DFT results

Ge substituting for P in TiPBr (P3m1) (1 in 9) was studied in HSE06 hybrid DFT, where its M_tot per cell equals 1 μB and its highest spin magnetic moment among all atomic sites equals 0.231 μB.
Within revPBE+D3(BJ), the (100) surface of Mg3H2Cl4 (I4/mmm) (10.9 Å film) is found to have an electron affinity (EA) of 3.31 eV.
Within PBE+D3(BJ), Bi3SbSe2Te4 (Cm) is found to have a lattice parameter a of 19.74 Å, a unit-cell parameter b of 4.275 Å, a c lattice constant of 7.410 Å, a density of 7.585 g/cm^3, a nearest-neighbor distance averaged over all atoms of 2.991 Å and a lattice angle β of the conventional cell of 97.17 degrees.
Within DFT (PBE), a (11-20)-oriented surface of rhombohedral nickel monoaluminide (NiAl) (R-3m) (5.4 Å film) is found to have a workfunction of 4.16 eV. In the lab, NiAl (Pm-3m) shows a work function of 4.8 eV (single crystal, (110) face).
Within r2SCAN meta-GGA, the (110) Heusler LiIrGa2 surface (10.6 Å film) is found to have a DOS near EF (about ±0.2 eV) of 0.384 states/eV per atom.
Within DFT (PBEsol), hexagonal molybdenum mononitride (MoN) (P63/mmc) (under -0.8% of biaxial strain in the (0001) plane) is found to have a lattice parameter a of 2.809 Å and a c lattice constant of 11.35 Å.
Within SCAN, the (100) orthorhombic In3PAsSb surface (Imm2) (8.9 Å film) is found to have an electron affinity (EA) of 4.04 eV.
A zinc dopant on a lithium site (ZnLi) in orthorhombic lithium hydrosulfide (LiHS) (Ama2) (1 in 16) was studied in DFT-LDA, where its theoretical largest gap near EF equals 3.029 eV and its theoretical energy gap between occupied and unoccupied states equals 0.000 eV.
Within DFT (PBEsol), a neutral missing chlorine atom (VCl) in monoclinic KO3Cl (40-atom cell, from the pure elements) is found to have a ΔEf of 1.58 eV.
Within DFT (PBE), a sheet of MgAl2H8 is found to have a VBM depth below vacuum of 7.81 eV.
A (11-20)-oriented surface of rhombohedral magnesium germanium nitride (MgGeN2) (R-3m) (8.9 Å film) was studied in PET-OMat-S (machine-learned potential), where its surface energy γ equals 1.83 J/m2.
Within DFT (PBE), hexagonal TaWS4 (P-6m2) is found to have a DOS near EF (about ±0.4 eV) of 0.332 states/eV per atom.
Within DFT (PBE), neutral hydrogen at an interstitial site (H_i) in hexagonal Ge3Si3N8 (P-6) (28-atom cell, from the pure elements) is found to have a ΔEf of 2.64 eV.
A zinc dopant on an aluminum site (ZnAl) in rhombohedral ScGaAlInO6 (R3) (1 in 4) was studied in MACE-MPA-0 (machine-learned potential), where its ΔE_sub equals 4.91 eV.
A gallium dopant on a cadmium site (GaCd) (next to 1 F and 3 O) in rhombohedral LiCd5O3F5 (R3m) (1 in 10) was studied in PET-MAD-S 1.6 (machine-learned potential), where its ΔE_sub equals -1.76 eV.
the (110) zincblende boron phosphide surface (F-43m) (6.4 Å film) was studied in SCAN, where its electron affinity (EA) equals 5.14 eV.